First-principles data

[GGA-PBE] potassium bismuthate [Pm-3m], in the unit cell of KNbO3 (remark: doubtful): density of states within about 0.2 eV of the Fermi level = 0.189 states/eV per atom
[PBE+D3(BJ)] MgCuO2 [Amm2]: density of states within about 0.2 eV of the Fermi level = 0.398 states/eV per atom, mean Fermi velocity = 3.391 10⁵ m/s
[r²SCAN] scandium monotelluride [P6_3/mmc], +3% [0001] uniaxial strain: volume = 25.7 Å³/atom; vs expt.: unstrained ScTe (P63/mmc): volume = 24.71 Å³/atom (293 K, diffraction)
[GGA-PBEsol] ordered Sn0.25Si0.75O2 [Fmm2]: formation energy = -2.46 eV/atom
[HSE06] Lu4Ti3O12 [R-3], in the unit cell of La4Ti3O12: theoretical smallest direct gap = 3.688 eV
[GGA-PBE] ordered Hf0.2Zr0.8O2 [I4/m], biaxial ε∥ = +1.5%, (100) plane (remark: without LO-TO splitting): highest zone-center phonon frequency = 626 cm-1
[LAK] TiTaN2 [P4/mmm] (remark: doubtful): mean Fermi velocity = 8.345 10⁵ m/s
[SevenNet-l3i5 (machine-learned potential)] Hf5C2N3 [R-3m], -4.5% biaxial strain in the (0001) plane, other dimensions held: energy relative to the unstrained cell = 100.9 meV/atom, mean in-plane stress, positive in tension = -33.18 GPa
[GW (G₀W₀@LDA)] PbF2 [Fm-3m]: theoretical smallest direct gap = 6.875 eV; vs expt.: band gap = 5.84 eV (298 K, reflectance)
[HSE06+D3(BJ)-ATM] LuSiGeNbO8 [I-4m2], at 4 gigapascals: theoretical smallest direct gap = 4.746 eV
[GFN1-xTB (tight binding)] SiGe [Pmma], -2% biaxial strain in the (100) plane (remark: without LO-TO splitting): highest zone-center phonon frequency = 445 cm-1; vs expt.: Si0.5Ge0.5 (diamond-type random alloy, Fd-3m): highest zone-centre phonon = 490 cm⁻¹ (film, 300 K, Raman scattering)
[GGA-PBEsol] cubic double perovskite Sr2MnWO6 [Fm-3m]: net magnetic moment = 0.36 μB/atom
[r²SCAN] LiNbSe3 [C2]: density of states within about 0.4 eV of the Fermi level = 0.306 states/eV per atom, energy relative to the C2/m order = 54.16 meV/atom
[r²SCAN] Ni5Zn2Al3 [P4/mmm]: density of states within about 0.2 eV of the Fermi level = 0.474 states/eV per atom
[rVV10] PtMo3Te8 [Pmm2], (010) biaxial strain, ε∥ = +1.5%, ε⊥ = 0: mean distance to the nearest neighbour = 2.776 Å, shortest distance from Mo to its first shell of neighbours = 2.761 Å, longest distance from Mo to its first shell of neighbours = 3.190 Å
[rev-vdW-DF2] WSnSe4 [P-6m2], (0001) biaxial strain, ε∥ = +2.4%, ε⊥ = 0 (remark: doubtful): energy relative to the unstrained cell = 11.50 meV/atom
[GGA-PBE] LiInIr4O8 [F-43m], biaxial ε∥ = +2%, (001) plane: density = 9.441 g/cm³, mean distance to the nearest neighbour = 2.101 Å, shortest distance from Li to its first shell of neighbours = 2.200 Å, longest distance from Li to its first shell of neighbours = 2.200 Å, strain normal to the (001) plane = -2.452 %
[GGA-PBEsol] B2NAs [P-4m2], biaxial ε∥ = +1%, (110) plane (remark: doubtful: differences from other cells or methods may come from unequal k-meshes, smearings or other settings; without LO-TO splitting): highest zone-center phonon frequency = 831 cm-1
[MACE-MPA-0 (machine-learned potential)] Sc2YGa3N6 [Cm] (remark: without LO-TO splitting): highest zone-center phonon frequency = 616 cm-1
[PBE+D3(BJ)] Al4SbPS3 [P-6m2], at 2 gigapascals: volume = 19.9 Å³/atom
[BLYP] ordered W0.5Mo0.5Se0.75Te1.25 [P3m1] (remark: doubtful: it includes the strain energy of another functional's geometry): formation energy = -0.18 eV/atom
[GGA-PBE] Ti2Fe3Ga [P6_3/mmc] (remark: doubtful): density = 6.946 g/cm³, mean distance to the nearest neighbour = 2.504 Å, lattice constant a = 4.830 Å, lattice constant c = 7.881 Å, mean distance from the Ti site to its 16 nearest neighbours = 2.858 Å
[LAK] Co3Ni5Si8 [Pm], +2% [001] uniaxial strain, lateral dimensions fixed: density of states within about 0.4 eV of the Fermi level = 0.311 states/eV per atom
[SevenNet-0 (machine-learned potential)] Hf8C5 [R-3m], -2% biaxial strain in the (0001) plane: energy relative to the unstrained cell = 12.14 meV/atom, mean in-plane stress, positive in tension = -6.504 GPa